Calculated properties

formula, symmetry, system, method, theoretical Eg [eV], measured
orthorhombic HfTiB2, Pmc2_1, ε_biax = -3% in the (001) plane, GGA-PBE, 0.00, -
orthorhombic SiGe, Pmma, -, GW (G0W0 from LDA), 0.84, "Si0.5Ge0.5 (alloy, amorphous): optical gap = 1.45 eV (film, hydrogenated a-Si,Ge:H, about 50 at.% Ge, glow discharge, Tauc plot)"
tetragonal Nb2O5, I4/mmm, -, HSE06@PBE, 2.91, Nb2O5 (amorphous): band gap = 3.4 eV
rhombohedral Al3NO3, R-3m, under uniaxial strain of -1% in the [0001] direction, TASK, 6.37, -
tetragonal WPtS4, I-4, -, GGA-PBE, 0.00, -
trigonal SrCaSb4O12, P-31m, -, HSE06@PBE, 4.66, -
AuCu3-type ThSn3, Pm-3m, -, GGA-PBEsol, 0.00, "band gap = 0 eV (L1_2, a metal, no gap)"
In3GaSe3S, -, "2D sheet, +1.5% equibiaxial in-plane strain", HSE, 2.03, -
HfNb2TiO8, Pm, -2.4% uniaxial strain along [100], r²SCAN, 0.00, -
rhombohedral ScInO3, R32, ε_biax = -1% in the (0001) plane, PBE0, 5.34, -
rhombohedral Li2TaNbO6, R3, under uniaxial strain of +1.6% in the [0001] direction, HSE06@PBE, 5.43, -
Ga2CS, P3m1, on the lattice of Al2CS, HSE, 2.00, -
hexagonal GaP, -, -, GGA-PBE, 1.55, "GaP (P63mc): band gap = 2.19 eV (nanostructure, film, 10 K, photoluminescence excitation)"
antifluorite K2Se, -, "+3% biaxial strain in (001), no Poisson relaxation", HSE06@PBE, 2.86, -
ScAlN2, R-3m, -, PBE0, 2.29, -
orthorhombic TaNb2C3, Immm, under uniaxial strain of -0.75% in the [001] direction, LAK, 0.00, -